compound & space group & case & functional & remark & result & measured \\
\hline
ZnCd$_3$Ta$_2$Pd$_{18}$ & #107 & - & PET-OMAD-S (machine-learned potential) & - & shear modulus (Hill average) 62.46 GPa; Young's modulus (Hill average) 167.3 GPa; elastic constant C11 287.5 GPa; elastic constant C12 94.30 GPa; elastic constant C13 146.7 GPa; elastic constant C33 214.5 GPa & - \\
chromium(II) oxide & #189 & - & DFT-LDA & not the ground state & density of states within about 0.2 eV of the Fermi level 1.057 states/eV per atom; spin polarisation near the Fermi level 86.25 %; largest spin moment on one atom 2.195 μB & - \\
zirconium dichloride & #42 & - & r²SCANh+SOC & - & computed band gap 1.42 eV & - \\
InGaNSb & #156 & pressurized to 3 GPa & v2-sregTM & - & density of states within about 0.2 eV of the Fermi level 0.259 states/eV per atom & - \\
Ca$_2$YSbO$_6$ & #225 & - & DD-RSH-CAM & - & onset of strong absorption (10 per μm) 7.554 eV; reflectance at 589 nm 8.070 %; refractive index at 589 nm 1.794; extinction coefficient at 589 nm 0.000; refractive index at 193 nm 2.111; extinction coefficient at 193 nm 0.000 & - \\
CaRuN$_3$ & #63 & - & DFT-LDA & - & density of states within about 0.2 eV of the Fermi level 0.458 states/eV per atom & - \\
Y2FeCoGe4 & C2, No. 5 & ε_biax = +2.25% in the (001) plane & HSE06 hybrid DFT & - & density of states within about 0.4 eV of the Fermi level 0.454 states/eV per atom & - \\
LiTaOsSn & #216 & - & optB88-vdW & - & bulk modulus 176 GPa & - \\
Hf5Pd & Cmmm & +0.5% uniaxial strain along [100] & PET-OMAD-S (machine-learned potential) & - & energy relative to the unstrained cell 0.158 meV/atom; uniaxial stress, positive in tension 0.516 GPa & - \\
ScTiSnN & P-3m1 & - & SCAN+rVV10 & - & formation energy -1.36 eV/atom & - \\
Ir$_4$Mg$_3$Si & #139 & - & DFT (PBEsol) & - & formation energy -0.45 eV/atom & - \\
Fe$_3$Sn$_2$ & #166 & ε_[0001] = +3%, uniaxial & TASK & - & magnetic moment 1.52 μB/atom & unstrained Fe3Sn2 (R-3m): net moment 1.18 μB/atom (roughly, at 5 K) \\